First-principles data

The (100) surface plane of Zr2FeSi2 [P4/mbm, #127] (6.1 Å film) was studied in DFT-HSE06, where its theoretical band-gap energy equals 0.00 eV.
The (001) surface plane of Ti4Mo [P21/m, #11] (8.0 Å film) was studied in HISS, where its work function equals 3.24 eV.
A neutral Be vacancy (site 2 of 2) in BeZnSe2 [Cm, #8] (32-atom cell) was studied in DFT-PBEsol, where its theoretical largest spacing between adjacent energy levels near the Fermi level equals 2.321 eV and its theoretical gap between the highest occupied and lowest unoccupied levels equals 0.000 eV.
Within DFT-PBEsol, Mn replacing Fe in L12 Fe3Ga (1 in 24) is found to have a D(E) averaged from about 0.4 eV below to about 0.4 eV above E_F of 0.738 states/eV per atom, a spin polarization around the Fermi energy of -5.84 %, a total magnetic moment per cell of 53.95 μB and a maximum local spin moment of 2.405 μB.
The (11-20) surface plane of In3GaAsSb3 [R3m, #160] (8.9 Å film) was studied in DFT-PBEsol, where its E_vac − E_VBM equals 4.66 eV.
Within r2SCAN+SOC, the (111) surface of Hf6Zr2N [Fm-3m] (20.6 Å film) is found to have a D(E) averaged from about 0.2 eV below to about 0.2 eV above E_F of 1.121 states/eV per atom.
Within DFT-HSE06, Cl replacing O (site 2 of 3) in KInGe2O6 [C2/c, #15] (1 in 24) (remark: doubtful: it includes the strain energy of another functional's geometry) is found to have a substitution energy of 3.60 eV.
In replacing Mg (site 2 of 4) in Ca3Mg7Ag4 [C2/m, #12] (1 in 21) was studied in r2SCAN+SOC (remark: doubtful: it includes the strain energy of another functional's geometry), where its substitution energy equals -0.50 eV.
CeRh2B2C [I4/mmm, #139] was studied in DFT-PBEsol, where its theoretical band-gap energy equals 0.00 eV. As measured, it has a band gap of 0 eV (a metal, no gap).
The (110) surface plane of Ag2SiAs2 [I-42d, #122] (12.0 Å film) was studied in DFT-PBEsol, where its electron affinity equals 4.11 eV.
Within DFT-PBEsol, the (110) surface plane of Hf4RuZn3 [P4/mmm, #123] (11.5 Å film) is found to have a D(E) averaged from about 0.2 eV below to about 0.2 eV above E_F of 0.708 states/eV per atom.
Within DFT-PBEsol, the (100) surface plane of Ti4MoN4 [I4/m, #87] (6.6 Å film) is found to have a work function of 3.07 eV.
Within MACE-MPA-0 (machine-learned potential), FePd4 [I4/m] is found to have a formation energy from the elements of -0.09 eV per atom.
The (10-10) surface plane of Al3PAs2 [P63mc, #186] (3.4 Å film) was studied in vdW-DF-cx, where its electron affinity equals 3.18 eV.
Within DFT-r2SCAN, Zn replacing Ni (4-fold site) in CuNi5Te8 [I-4m2, #119] (1 in 10) is found to have a D(E) averaged from about 0.4 eV below to about 0.4 eV above E_F of 0.612 states/eV per atom.
Co5Cu2Al7 [P4/mmm] was studied in DFT-HSE06, where its elastic constant C33 equals 235.6 GPa, its elastic constant C44 equals 139.6 GPa and its Poisson's ratio (Voigt–Reuss–Hill average) equals 0.227.
Within SevenNet-l3i5 (machine-learned potential), Hf3S [I-4, #82] (remark: doubtful) is found to have a maximum zone-centre vibrational frequency of the computational cell of 235.0 cm^-1.
Within DFT-PBEsol, Sn substituting for Si in cubic CaSiO3 perovskite [Pm-3m] (1 in 8) is found to have a substitution energy of 4.88 eV.
Within DFT-r2SCAN, Al replacing Ir in Ca4IrO6 [R-3c, #167] (1 in 4) is found to have a substitution energy of -5.58 eV.
C replacing Se (site 2 of 3) in Cu2CdSiSe4 [Pmn21, #31] (1 in 16) was studied in DFT-PBEsol (remark: doubtful), where its total magnetic moment per cell equals 0.133 μB and its maximum local spin moment equals 0.026 μB.
Within DFT-PBEsol, Mn replacing Mo in ScMoNi6 [Pmm2, #25] (1 in 4) is found to have a substitution energy of 0.44 eV.
In5Ga3Te4Se4 [Cm, #8] was studied in HSE12s, where its effective mass of electrons equals 0.23 m_e.
Within DFT (LDA), NbWMoCo5 [Amm2] is found to have a D(E) averaged from about 0.4 eV below to about 0.4 eV above E_F of 1.149 states/eV per atom, a spin polarization around the Fermi energy of -0.19 % and a maximum local spin moment of 0.365 μB.
Rh2PtIn [I4/mmm, #139] was studied in DFT-PBEsol, where its Debye temperature from elastic constants equals 325.8 K.